Computed values

Compound; Space group; Case; Theory; Remark; Result; observed
Cu4Al4S4Te3Se; Pm; -; PBEsol; -; formation energy -0.5 eV per atom; -
delafossite CuLaO2; -; substitutional Te impurity at the Cu site, 25% Te; HLE17; -; "net spin moment of the cell 1 μB; largest spin moment on one atom 0.314 μB"; -
triclinic Al5Ti2; P-1, No. 2; neutral N interstitial, 28-atom cell, Al-rich; rev-vdW-DF2; doubtful: it includes the strain energy of another functional's geometry; formation energy -1.9 eV; -
TiIrZn2; F-43m; (110) surface, 8.6 Å film; r2SCAN+SOC; doubtful: the cells may differ in a second way, such as a distortion that only some of them made, so their differences needn't come from the stated change; work function 4.4 eV; -
TiNbRu2; P4/mmm; (110) surface, 4.3 Å film; GAM; -; work function 4.2 eV; -
tetragonal AuMgCa2; P4/mmm, No. 123; (110) face, 7.6 Å film; HSE06; -; work function 2.8 eV; -
hexagonal Zr5Ge4; P6_3/mcm, No. 193; substitutional Mo impurity at the Zr site (8-fold site), 1 in 20; r2SCAN+SOC; -; density of states within about 0.4 eV of the Fermi level 0.400 states/eV per atom; -
hexagonal Zn3Cu2AuHf3; P-62m, No. 189; (10-10) face, 12.0 Å film; PBEsol; -; surface energy 2.4 J/m²; -
tetragonal CuSrSeF; P4/nmm, No. 129; (100) face, 6.0 Å film; SOGGA; -; calculated band gap 0.8 eV; CuSrSeF (P4/nmm): band gap = 2.8 eV (film, UV-vis-NIR optical transmission)
Mg2AgAuIn2Te6; P1; -; HSE06; -; volume 34 Å³ per atom; -
Ga6Te5Se; -; Sn substituting for Ga (site 2 of 6) in a sheet, 1 in 18; HSE06; doubtful: it includes the strain energy of another functional's geometry; substitution energy 1.3 eV; -
tetragonal RuNb5; P4/mmm, No. 123; -; HSE06; doubtful: it includes the strain energy of another functional's geometry; formation energy -0.2 eV per atom; -
orthorhombic Be2PN3; Cmc2_1, No. 36; substitutional Sn impurity at the P site, 1 in 6; r²SCAN; doubtful; "net spin moment of the cell 0.333 μB; largest spin moment on one atom 0.045 μB"; -
trigonal SnGeTe3; P-31m, No. 162; -; LDA; -; density of states within about 0.2 eV of the Fermi level 0.400 states/eV per atom; -
trigonal In3Pd4Mg2; P-3m1, No. 164; neutral antisite Mg on the Pd sublattice (8-fold site), 36-atom cell, from the pure elements; MACE-MPA-0 (machine-learned potential); -; formation energy 1.1 eV; -
monoclinic AlNbO4; C2/m; Sn substituting for Al, 1 in 6; r²SCAN; -; "net spin moment of the cell 1 μB; largest spin moment on one atom 0.345 μB"; -
orthorhombic ordered In0.5Ga0.5As; Pmm2, No. 25; -; HISS; -; "calculated widest gap near the Fermi level 1.111 eV; calculated gap between filled and empty levels 1.111 eV"; In0.5Ga0.5As (alloy, F-43m): band gap = 0.72 eV (polycrystal, 300 K, direct, n = 5e16 to 2.5e18 cm-3, photoconductivity)
monoclinic NiPdCa3; P2_1/m, No. 11; (010) face, 4.2 Å film; optPBE-vdW; -; density of states within about 0.2 eV of the Fermi level 0.630 states/eV per atom; -
Ta5Ru6Pt; Immm; (001) surface, 19.0 Å film; r2SCAN+SOC; doubtful: it includes the strain energy of another functional's geometry; surface energy 2.9 J/m²; -
FeSn2; Fmmm; Si substituting for Sn (site 2 of 2), 1 in 24; MACE-MPA-0 (machine-learned potential); -; substitution energy 0.3 eV; -
tetragonal Pd2LaSbP; P4/nmm, No. 129; (100) face, 4.5 Å film; r2SCAN+SOC; -; density of states within about 0.2 eV of the Fermi level 0.508 states/eV per atom; -
monoclinic VMgO2; C2/m, No. 12; substitutional Y impurity at the Mg site, 1 in 8; PBEsol; -; substitution energy 0.5 eV; -
monoclinic BaSb3; C2/m, No. 12; substitutional Bi impurity at the Sb site (3-fold site), 1 in 24; HSE06; -; substitution energy 0.2 eV; -
tetragonal Ni5FeP; P4/mmm, No. 123; substitutional Co impurity at the Fe site, 1 in 4; r²SCAN; -; "lattice constant a 3.554 Å; lattice constant c 6.191 Å; mean distance from the doped site to its 12 nearest neighbours 2.509 Å; change in volume per atom -0.288 %"; -